Q: What does r2SCAN+rVV10 give for K1 O3 Rb1 Sn2 (space group R-3m)?
A: The computed band gap is 1.28 eV.

Task: estimate the r2SCAN+rVV10 result for Bi11 Gd1 Ge12 Te36 (space group C2).
Answer: computed band gap 0.63 eV

Task: estimate the DFT-HSE06 result for Mg1 N4 Si1 W1 (space group R3).
Answer: computed band gap 3.92 eV

Q: What does DFT-HSE06 give for Cs1 Te2 Y1 (space group R-3m)?
A: The computed band gap is 2.02 eV.

Q: What does DFT-r2SCAN give for La4O4(O2)3 (space group C2/m)?
A: The computed band gap is 0.97 eV.

Task: estimate the HSE06+D3 result for Se2 Si1 (space group C2/c).
Answer: computed band gap 2.18 eV
When Se2 Si1 (phase not stated) is measured, the band gap is 2.4 eV.

Q: What does DFT-HSE06 give for Hg7 Mo1 P13 (space group P-3)?
A: The computed band gap is 0.18 eV.

Q: What does DFT-HSE06 give for In2 Mg9 O12 (space group C2/m)?
A: The computed band gap is 3.77 eV.

Task: estimate the DFT-HSE06 result for Al1 Ba1 O6 Sb1 Sr1 (space group F-43m).
Answer: computed band gap 3.66 eV

Task: estimate the r2SCAN+rVV10 result for ordered Cd0.2Zn0.8Te (space group R3m).
Answer: computed band gap 1.44 eV

Task: estimate the DFT-r2SCAN result for Mo1 O4 Zn1 (space group I-4).
Answer: computed band gap 4.86 eV
When Mo1 O4 Zn1 (P2/c) is measured, the band gap is 3.17 eV (powder, diffuse reflectance).

Q: What does DFT-HSE06 give for RbLiO (space group P63/mmc)?
A: The computed band gap is 3.84 eV.

Q: What does G0W0 with spin-orbit coupling give for CdZnAlAsSe2 (space group P2)?
A: The computed band gap is 2.02 eV.

Q: What does DFT-HSE06 give for CuPt-ordered In0.5Ga0.5P?
A: The computed band gap is 1.54 eV.
As measured, it has a band gap of 1.85 eV (CuPt-ordered, 298 K, ordered alloy, smallest gap observed).

Task: estimate the DFT-r2SCAN result for Sn4 Y1 (space group I4/m).
Answer: computed band gap 0.00 eV

Q: What does DFT-HSE06 give for Al7 Cr1 O48 Ta16 (space group Cmmm)?
A: The computed band gap is 1.05 eV.

Task: estimate the DFT-HSE06 result for CsGaSe2-mC64.
Answer: computed band gap 2.89 eV

Q: What does DFT-r2SCAN give for Hf1 O6 Ti2 V1 (space group R3)?
A: The computed band gap is 0.00 eV.

Q: What does an optimally tuned hybrid with spin-orbit coupling give for ordered Ga0.5Al0.5N (space group Pna2_1)?
A: The computed band gap is 5.04 eV.

Task: estimate the DFT-r2SCAN result for Au1 Cu5 Na9 Pt14 Rb1 (space group C2/m).
Answer: computed band gap 0.00 eV

Task: estimate the r2SCAN+rVV10 result for ordered Ga0.75Al0.25Sb (space group P-43m).
Answer: computed band gap 0.72 eV

Task: estimate the DFT-r2SCAN result for Pd5Pb3 (space group C2/c).
Answer: computed band gap 0.00 eV

Task: estimate the DFT-HSE06 result for Ba4 Cr1 Ge1 S8 (space group Pmc2_1).
Answer: computed band gap 1.97 eV

Q: What does DD-r2SCANH with spin-orbit coupling give for Tl2WO4 (space group C2)?
A: The computed band gap is 4.99 eV.

Task: estimate the DFT-HSE06 result for Cs3 Cu1 F4 Mg1 S1 (space group P2_1/m).
Answer: computed band gap 3.23 eV

Task: estimate the DFT-HSE06 result for LiBeAl3Si33C36 (space group Cm).
Answer: computed band gap 2.99 eV

Q: What does DFT-HSE06 give for Ag1 Ga2 K1 O4 (space group Pc)?
A: The computed band gap is 2.89 eV.

Q: What does DFT-HSE06 give for O3 Pt1 Sr1 (space group Cmcm)?
A: The computed band gap is 2.81 eV.

Q: What does r2SCAN+rVV10 give for CoGa2 (space group P4/mmm)?
A: The computed band gap is 0.00 eV.

Task: estimate the DFT-HSE06 result for Cr3 Mg2 N5 (space group R-3m).
Answer: computed band gap 0.00 eV

Task: estimate the HSE06 with spin-orbit coupling result for Ba6 O1 Si2 (space group P2_1/c).
Answer: computed band gap 0.33 eV

Task: estimate the DFT-HSE06 result for LiInO2 (space group R-3m).
Answer: computed band gap 3.98 eV
As measured, LiInO2 (tetragonal, I41/amd) has a band gap of 4.0 eV (powder, UV-vis diffuse reflectance).